Formula  Space group  System  Method  Remark  Calculated band gap [eV]  measured
rock-salt CaSe  -  -  HSE06+D3(BJ)  -  3.07  band gap 3.85 eV
low quartz (SiO2)  -  -  GW (G₀W₀@PBE)  -  8.83  band gap 8.9 eV (α-quartz)
half-Heusler TiCoAs  -  [001], [110] shear strain component = +1.5%  GW (G₀W₀@PBE)  -  1.65  -
TiSiC2  P3m1  -0.8% equibiaxial strain in (11-20)  GGA-PBEsol  doubtful: the k-points may have missed a band edge, or a crossing of bands  1.05  -
ScCuCr2S4  P4/mmm  at 5 GPa  GGA-PBE  -  0.00  -
Hf2SnSiO8  I-4m2  +2% equibiaxial strain in (001)  GGA-PBEsol  -  3.40  -
Li2TaNbO6  Fm-3m  -  WC  -  1.85  -
Bi2Sb4SeTe8  Cm  -  r2SCAN+rVV10  -  0.45  -
γ-P3N5  -  uniaxially strained by -1.2% along [001]  r²SCAN  -  3.24  P3N5 (amorphous): optical gap 5.1 eV (film, approximate value)
Al4Te2SeS  P3m1  +1.6% equibiaxial strain in (0001)  GW (G₀W₀@PBEsol)  -  1.45  -
GeSi2O6  C2  -  HSE03  -  6.50  -
EuYN2  P-6m2  at 5 GPa  revTPSS  -  0.00  -
InN  -  -  HSE  -  0.57  band gap 0.7 eV (300 K, direct)
Ta2VN3  P-6m2  -  GGA-PBEsol  -  0.00  -
BSb  P63/mmc  -  GGA-PBE  -  0.00  -
AlSb  F-43m  -3% uniaxial strain along [111]  HSE06@PBE  -  1.35  unstrained AlSb (sphalerite, F-43m): band gap 1.6 eV (298 K)